DFT results

formula  symmetry  case  functional  remark  result  measured
Al4Zr2C5  C2/m  Cu_Al defect (site 2 of 2), sublattice concentration 1/12  mBEEF  -  D(E) averaged from about 0.4 eV below to about 0.4 eV above E_F 0.252 states/eV per atom  -
In2CrAlO6  R3  Si_Al defect, sublattice concentration 1/4  r2SCAN  -  length of lattice vector a 5.206 Å; c-axis lattice parameter 13.51 Å; average nearest-neighbor distance at the 6-coordinate dopant site 1.830 Å; volumetric strain based on volume per atom -0.018 %  -
SrTe  P63/mmc  (10-10) surface, 11.9 Å film  LDA  -  E_vac − E_CBM 3.58 eV  SrTe (Fm-3m): electron affinity 2.4 eV (temperature dependence of conductivity and thermionic emission)
BiTaO4  P-1  Na_Ta defect (site 1 of 2), sublattice concentration 1/4  vdW-DF-cx  doubtful  theoretical largest spacing between adjacent energy levels near the Fermi level 1.442 eV  undoped BiTaO4 (P-1): band gap 2.77 eV (powder, UV-visible diffuse reflectance)